PBE gives Fe2PtNi9 [P-3m1] a theoretical band gap Eg of 0.00 eV.

r²SCAN gives L12 TiNi3 [Pm-3m] a DOS within ~0.2 eV of EF of 0.398 states/eV per atom and a ⟨vF⟩ of 2.136 10⁵ m/s.

LDA gives perovskite CaSnO3 an atomic volume of 12.0 Å³ per atom. In experiments on it, the volume is 12.42 Å³/atom (diffraction).

CHGNet 0.3.0 (machine-learned potential) predicts that the (0001) surface plane of dhcp Al [P6_3/mmc] (4.6 Å film) has a specific surface energy of 0.43 J/m². Experiment gives Al (fcc, Fm-3m) a mean surface energy of 1.1 J/m².

optB88-vdW gives a 2D sheet of WMoTe4 [Pmma] (2 layers) an ionization potential of 4.83 eV.

HSE06@PBE gives the (010) surface plane of Ge2STe [Cm] (4.0 Å film) a theoretical direct band gap of 1.855 eV.

HSE06@PBE gives the (11-20) surface plane of GaBAs2 [R3m] (3.7 Å film) a CBM depth below vacuum of 3.77 eV.

PBEsol predicts that the (10-10) surface plane of Tl3InGa2C3 [P-62m] (5.3 Å film) has a CBM depth below vacuum of 3.63 eV.

PBE+D3 predicts that the (010) surface plane of Au2S3 [Fdd2] (3.6 Å film) (remark: doubtful: the gap is so narrow that the bands may be crossed or inverted) has a theoretical direct band gap of 0.037 eV.

MEAM (force field) predicts that the (001) surface of CoCu [P2/m] (18.2 Å film) has a specific surface energy of 1.41 J/m².

HSE06 gives LuF3 [P-3m1] a theoretical direct band gap of 9.573 eV.

PBEsol gives Co-site Al (AlCo) in ZrCo2 [Fd-3m] (1 in 16) a DOS within ~0.4 eV of EF of 1.205 states/eV per atom, a net spin magnetic moment per cell of 0.001 μ_B and a highest spin magnetic moment among all atomic sites of 0.001 μ_B.

PBEsol predicts that the (0001) surface of C40 TaSi2 [P6422] (8.7 Å film) has a mean nearest-neighbor separation of 2.577 Å, a film thickness (nucleus to nucleus) of 6.714 Å and a shortest interatomic distance d_min of 2.527 Å.

PBE predicts that a 2D sheet of Hf3ZrSe5S3 has an ionization potential of 5.76 eV.

PET-OMAD-S (machine-learned potential) predicts that Cd2P3I [C2/c] has a formation energy from the elements of -0.27 eV atom⁻¹.

r²SCAN predicts that the (100) surface of FePtPd2Ni2 [C2] (8.7 Å film) has a DOS within ~0.2 eV of EF of 0.832 states/eV per atom, a degree of spin polarisation around EF of -66.80 % and a highest spin magnetic moment among all atomic sites of 3.377 μ_B.